Calculated properties

## CuAlCl4 [#10], under uniaxial strain of +2.4% in the [100] direction
PBE+D3(BJ) results
computed band-gap energy: 1.74 eV
experiment: unstrained CuAlCl4 (P-42c): optical gap 4.3 eV (powder, diffuse reflectance edge)

## ThGa12 [#225]
AM05 results
density of states within about 0.4 eV of the Fermi energy: 0.374 states/eV per atom

## Fe7Ru [Im-3m]
GGA-PBEsol results
ρ_calc: 8.976 g cm⁻³
average nearest-neighbor distance: 2.454 Å
unit-cell edge length a: 5.667 Å
mean distance between the ruthenium site and the 8 closest atoms: 2.454 Å

## In4PN3 [#215]
LDA results
bulk modulus B_0: 118 GPa

## Hf3NbC4 [Pm-3m], at 16 GPa
GGA-PBE results
volume: 11.5 Å³ per atom

## Sb2S3, sheet, +0.5% biaxial strain in its plane
SCAN results
computed smallest direct gap: 1.185 eV

## LiMnPO4 [#62], under uniaxial strain of +1.5% in the [001] direction
r²SCAN results
remark: not the ground state
maximum spin magnetic moment on a single atom: 4.576 Bohr magnetons
experiment: unstrained LiMnPO4 (olivine, Pnma): ordered moment 4.29 μB (for Mn)

## RuNbO4 [Cmmm], at 15 GPa
GGA-PBE results
density of states within about 0.2 eV of the Fermi energy: 0.646 states/eV per atom
degree of spin polarisation around E_F: -11.45 %

## cubic V3Si
AM05 results
remark: doubtful: the average over energy may be far from the value at the Fermi level itself, and can even change the other way
density of states within about 0.2 eV of the Fermi energy: 1.497 states/eV per atom

## Pb2O3 [P21/c], +1.2% uniaxial strain along [100]
GGA-PBEsol results
remark: doubtful
electron effective mass m*: 1.60 m_e

## ordered Hf0.5Ti0.5O2 [#59], under an applied pressure of 5 GPa
r²SCAN results
computed band-gap energy: 2.68 eV
experiment: Hf0.5Ti0.5O2 (orthorhombic, Pbcn): optical gap 3.42 eV (film, annealed, indirect allowed transition, XPS Hf:Ti 0.38:0.62, optical absorption)

## CoPd2Ni3 [C2], -2% uniaxial strain along [001]
MACE-MPA-0 (machine-learned potential) results
volume: 12.6 Å³ per atom

## NiPd [P-3m1]
GGA-PBEsol results
free-carrier plasma energy in the ab plane: 6.008 eV
c-axis unscreened plasma energy: 5.522 eV
product of resistivity and electron mean free path, averaged over directions: 5.750 10⁻¹⁶ Ω m²
basal-plane ρλ: 5.340 10⁻¹⁶ Ω m²
product of resistivity and electron mean free path along the c direction: 6.789 10⁻¹⁶ Ω m²
VRH Poisson's ratio: 0.369

## Mo6AgS8 Chevrel phase, under uniaxial strain of +0.75% in the [1-100] direction
PET-MAD-S 1.6 (machine-learned potential) results
volume: 18.7 Å³ per atom

## MnNiSiO4 [Pnma]
PBE+U results
maximum spin magnetic moment on a single atom: 4.620 Bohr magnetons

## NaCl-type InAs, uniaxially strained by +1.6% along [110], zero transverse strain
GGA-PBEsol results
density of states within about 0.2 eV of the Fermi energy: 0.573 states/eV per atom
Fermi-surface average of v_F: 8.368 10⁵ m/s
strain energy: 2.022 meV per atom
uniaxial tensile stress (negative in compression): 1.680 GPa

## BaSiN2 [#64], under uniaxial strain of +1% in the [010] direction
PET-OMAD-S (machine-learned potential) results
volume: 15.1 Å³ per atom
experiment: unstrained BaSiN2 (Cmce): volume 15.09 Å³/atom (150 K, diffraction)

## LiBeP [#129], +1.5% (001) biaxial strain, out-of-plane dimension fixed
GGA-PBE results
strain energy: 3.055 meV per atom
average in-plane normal stress (+ tensile, − compressive): 2.542 GPa

## MgZn2S2Se [#156]
revPBE results
elastic stiffness coefficient c13: 32.06 GPa
elastic stiffness coefficient c33: 103.4 GPa
elastic stiffness coefficient c44: 21.43 GPa
VRH Poisson's ratio: 0.304
longitudinal sound velocity v_l (polycrystalline): 4.978 km/s
polycrystalline shear wave velocity: 2.644 km/s

## SbGaAlN3 [#9]
SevenNet-0+D3(BJ) (machine-learned potential) results
E_form: -0.48 eV/atom

## Ga3Al2P5 [Imm2]
rSCAN results
hole effective mass m_h* harmonically averaged over directions: 0.282 m_e

## CuZnO2 [#156]
RPBE results
density of states within about 0.2 eV of the Fermi energy: 0.766 states/eV per atom
Fermi-surface average of v_F: 1.895 10⁵ m/s

## TiTaNbN3 [#156]
GGA-PBE results
density of states within about 0.2 eV of the Fermi energy: 0.436 states/eV per atom

## CoNi3Cu2Sn6 [P-3m1]
MACE-MPA-0 (machine-learned potential) results
E_form: -0.14 eV/atom